* GaFe3O6 (Pna21): DFT-HSE06 mean atomic volume 10.5 Å³ per atom
* Ni3Sc3Y2 (Pbcm): DFT-r2SCAN (remark: the magnetic order is undecided) max. atomic moment 0.13 μB, magnetization 0.03 T, magnitude of the spin polarization at the Fermi level 1 %
* Ti11BiN11 (I4/mmm): DFT-r2SCAN ΔHf -1.82 eV/atom
* TaAu2F3 (C2/c): DFT-r2SCAN mean atomic volume 16.2 Å³ per atom
* Bi2Cr2Ca (P-3m1): DFT-r2SCAN ΔHf -0.20 eV/atom
* BiRuO5 (C2/c): r2SCAN+rVV10 mean atomic volume 15.8 Å³ per atom
* W2MoO7 (P21): r2SCAN+U+rVV10 (remark: the magnetic order is undecided) magnetic moment 0.40 Bohr magnetons per atom
* SbSe2 (C2/m): r2SCAN+rVV10 ΔHf -0.22 eV/atom
* Sc2Se3 (Fddd): G0W0@r2SCAN (with r2SCAN's spin-orbit coupling added) calculated G0W0+SOC direct band gap 1.89 eV, calculated G0W0+SOC direct–fundamental gap difference 0.00 eV
* PdFe4Re3(11-20) surface (P-6m2): DFT-r2SCAN surface formation energy 2.61 J/m^2
* zincblende lithium fluoride: r2SCAN+rVV10 mean atomic volume 9.8 Å³ per atom; vs observed: LiF (Fm-3m): volume = 8.17 Å³/atom (diffraction)
* copper(II) oxide (CuO) (C2/c): r2SCAN+U elastic shear modulus 46 GPa, Young's modulus 127 GPa
* CsInCl3 (Fm-3m), (311) surface: DFT-r2SCAN (remark: perhaps lowered by a distortion) surface formation energy 0.17 J/m^2
* Co2Nb2BaAs4 (Pmna): r2SCAN+rVV10 (remark: the magnetic order is undecided) magnetic moment 0.00 Bohr magnetons per atom
* Co4TaGe4 (P21): DFT-r2SCAN ΔHf -0.08 eV/atom
* AlNi2Si (P4/mmm): DFT-r2SCAN density 6.35 g cm⁻³, atomization energy per atom 4.93 eV/atom, density of states at the Fermi level 0.231 per eV per atom
* MgMn2GaGe2 (P4mm): DFT-r2SCAN mean atomic volume 17.0 Å³ per atom
* MoHf2O7 (Cc): r2SCAN+rVV10 density 8.11 g cm⁻³, energy above the convex hull of competing phases 48 meV atom⁻¹, atomization energy per atom 7.04 eV/atom
* Ag3SbO3 (P-31m): r2SCAN+rVV10 ΔHf -0.83 eV/atom
* Hg3MgO4 (R-3m): r2SCAN+rVV10 ΔHf -0.93 eV/atom
* Y2Pt3Si (P21): DFT-r2SCAN ΔHf -1.26 eV/atom
* Mn2FeGe (P4/mmm): DFT-r2SCAN mean atomic volume 13.1 Å³ per atom
* Co2Li2Na4O5 (P42/mnm): the RPA on the spins' coupling (on r2SCAN+U's orbitals) RPA ferromagnetic stabilization energy -110 meV per magnetic atom
* magnesium cyanamide (MgCN2) (R-3m): derived from diffusion Monte Carlo on cohesion (with LDA's fixed nodes) and from the RPA on formation and cohesion (on r2SCAN's orbitals) RPA underestimation of the cohesive energy 0.22 eV/atom